At the DFT-PBEsol level, cadmium dolomite (Mg0.5Cd0.5CO3) shows a computed lowest direct bandgap of 4.547 eV.
At the DFT-HSE06 level, RhBiSe (P213) shows a computed lowest direct bandgap of 1.068 eV.
At the r2SCAN+D3(BJ)+SOC level, C6H3F3 (C2/c) shows a computed lowest direct bandgap of 4.821 eV.
According to HISS, CH6BF4N3 (R3m) (at 1 GPa) has a computed lowest direct bandgap of 8.296 eV. Experimentally, CH6BF4N3 (R3m) at ambient pressure has an optical gap of 6.42 eV (UV transmission cut-off edge).
At the B1WC level, ordered Ba0.8Ca0.2O (I4/m) shows a computed lowest direct bandgap of 3.440 eV.
At the DFT-HSE06 level, MgCs2SiTeSe3 (Cm) shows a computed lowest direct bandgap of 3.382 eV, a hole effective mass (harmonic mean over directions) of 0.594 m₀ and a median of the energy distribution of optical transitions of 6.624 eV.
According to DD-RSH-CAM, CClSb (I4mm) has a computed lowest direct bandgap of 4.876 eV.
According to BEEF-vdW, BeHgZn2S4 (R3m) has a computed lowest direct bandgap of 0.969 eV.
At the GLLB-SC level, CuNbO3 (C2/m) (+0.5% uniaxial strain along [001]) shows a computed lowest direct bandgap of 3.028 eV. Experiment gives unstrained CuNbO3 (C2/m) a smallest direct gap of 2.09 eV (powder, diffuse reflectance).
At the AK13 level, CTe2 (P42/mnm) (under 2 GPa) shows a computed lowest direct bandgap of 1.379 eV.
At the GW (G0W0@HSE06) level, Ge2H8N2 (P21/c) (at 2 GPa) shows a computed lowest direct bandgap of 5.297 eV.
At the evGW@r2SCAN level, Rb4CdAs2 (R-3m) (in the unit cell of K4CdAs2) shows a computed lowest direct bandgap of 2.118 eV.
According to DFT-HSE06, BaGeAs2O8 (C2/m) (-1.6% isotropic strain within the (001) plane) has a computed lowest direct bandgap of 5.129 eV and a median of the energy distribution of optical transitions of 12.40 eV.
At the rVV10 level, CSe2 (P42/mnm) (under 1.5 GPa) shows a computed lowest direct bandgap of 1.666 eV.
At the MN15 level, post-perovskite MgGeO3 (Cmcm) (+1% biaxial strain in the (001) plane, other dimensions held) shows a computed lowest direct bandgap of 6.884 eV. In experiments on unstrained MgGeO3 (Pbca), the optical gap is 5.68 eV (polycrystal, 295 K, diffuse reflectance).
At the DFT-HSE06 level, tetragonal perovskite KNbO3 (-2% isotropic strain within the (110) plane) shows a computed lowest direct bandgap of 3.755 eV, a strain energy per atom of 8.443 meV atom⁻¹ and an average in-plane normal stress (+ tensile, − compressive) of -5.136 GPa.